LaRh$_{3}$Ga$_{2}$ (P6/mmm), Hg at the Ga position (HgGa), dopant: Hg, 16.7% | HSE06 hybrid DFT | electronic DOS in a window of about ±0.4 eV centered on the Fermi energy 0.391 states/eV per atom
(10-10) Y$_{3}$Ag$_{2}$Al surface (P-3m1), 8.7 Å slab | HSE06 hybrid DFT | electronic DOS in a window of about ±0.2 eV centered on the Fermi energy 0.582 states/eV per atom
Ba$_{2}$CaAu (R3m), neutral Ba vacancy (VBa) (12-fold site), 28 atoms per supercell, pure elements as reference | DFT (PBEsol) | formation enthalpy 0.9 eV
TbRh2Ge2 (I4/mmm) | MACE-MPA-0 (machine-learned potential) | mean atomic volume 18 Å³ per atom [expt.: volume 17.43 Å³/atom (diffraction)]
LaHf$_{2}$Ir$_{2}$ (I4/mmm) | r2SCAN meta-GGA | electronic DOS in a window of about ±0.4 eV centered on the Fermi energy 0.779 states/eV per atom
Ti2TaMo2 (R-3m), (0001) surface, 13.9 Å film | HSE06 hybrid DFT | electronic DOS in a window of about ±0.2 eV centered on the Fermi energy 0.858 states/eV per atom
(001) Ta$_{2}$V$_{2}$C$_{3}$ surface (C2/m), 10.0 Å slab | r2SCAN meta-GGA | E$_{surf}$ 2.4 J m-2
Ti$_{3}$Ni (Imm2) | HSE06 hybrid DFT | electronic DOS in a window of about ±0.4 eV centered on the Fermi energy 0.739 states/eV per atom
(100) FeRh$_{2}$Ge surface (I4/mmm), 7.9 Å slab | r2SCAN meta-GGA | electronic DOS in a window of about ±0.2 eV centered on the Fermi energy 0.654 states/eV per atom | spin polarisation of the electronic states near the Fermi level -32.48 % | maximum local spin moment 3.524 μB
Sr$_{2}$CrN$_{3}$ (P-1), La at the Sr position (LaSr) (site 1 of 2), 1 in every 12 substituted | r²SCAN+rVV10 | theoretical largest gap near E$_{F}$ 0.929 eV | theoretical gap between the highest occupied and lowest unoccupied levels 0.000 eV
Ti3AgCu4 (Pmm2), Ni substituting for Ag, 1 in 4 | SG4 | electronic DOS in a window of about ±0.4 eV centered on the Fermi energy 0.838 states/eV per atom
(101) Zr$_{5}$Mo surface (P4/mmm), 6.4 Å slab | HSE06 hybrid DFT | E$_{vac}$ − E$_{F}$ 3.4 eV
powellite (CaMoO$_{4}$), Lu at the Mo position (LuMo), dopant: Lu, 12.5% | HSE06 hybrid DFT | theoretical largest gap near E$_{F}$ 2.389 eV | theoretical gap between the highest occupied and lowest unoccupied levels 1.022 eV | net spin magnetisation per cell 3 μB | maximum local spin moment 0.654 μB [expt.: undoped CaMoO4 (I41/a): band gap 3.87 eV (powder, optical band gap)]
Rb2CrF5 (P4/mmm), neutral Cr vacancy, 32-atom cell, from the pure elements | r2SCAN meta-GGA | formation enthalpy 11.0 eV
Ni$_{2}$Zn$_{2}$Ge, (10-10)-oriented slab, roughly 14 angstroms thick, using the ordered phase's crystallographic axes, outermost nickel atoms replaced by palladium | DFT (PBEsol) | electronic DOS in a window of about ±0.2 eV centered on the Fermi energy 0.432 states/eV per atom
Ta$_{2}$NbC$_{3}$ (P-3m1) | r2SCAN meta-GGA | unit-cell parameter a 3.161 Å | c lattice constant 7.755 Å | D$_{calc}$ 12.15 g/cm³ | average nearest-neighbor distance ⟨d$_{NN}$⟩ 2.228 Å | smallest interatomic separation 2.220 Å
(001) ZrTi$_{4}$ surface (I4/m), 8.3 Å slab | DFT (PBEsol) | electronic DOS in a window of about ±0.2 eV centered on the Fermi energy 1.935 states/eV per atom
(110) NaCdAs surface (F-43m), 13.8 Å slab | DFT (PBEsol) | electron affinity 3.5 eV
Ba$_{2}$PdZn$_{4}$Ge$_{3}$ (C222), Ga at the Zn position (GaZn) (site 3 of 3), 1 in every 12 substituted | optPBE-vdW | electronic DOS in a window of about ±0.4 eV centered on the Fermi energy 0.308 states/eV per atom
GaAlBi$_{2}$ (I-42d) | PET-OMat-S (machine-learned potential) | ΔE$_{f}$ 0.1 eV atom⁻¹
alpha-Ta2C (P-3m1), Ir substituting for Ta, 8.33% Ir | r2SCAN meta-GGA | electronic DOS in a window of about ±0.4 eV centered on the Fermi energy 0.317 states/eV per atom
CaThBr$_{6}$ (Pmma), ultrathin sheet, layer count 2 | r²SCAN+D3(BJ) (remark: doubtful: the cell may not be fully relaxed) | electron affinity 4.2 eV
(110) TiPtCuAl surface (F-43m), 8.6 Å slab | r2SCAN meta-GGA | E$_{surf}$ 1.8 J m-2
Fe$_{2}$Co$_{5}$Ni$_{4}$Pd (C2/m) | HSE06 hybrid DFT (remark: doubtful: it includes the strain energy of another functional's geometry) | ΔE$_{mix}$ vs. C2/m Fe$_{2}$Co$_{5}$Ni$_{5}$ and C2/m Fe$_{2}$Co$_{5}$Pd$_{5}$ -5.090 meV atom⁻¹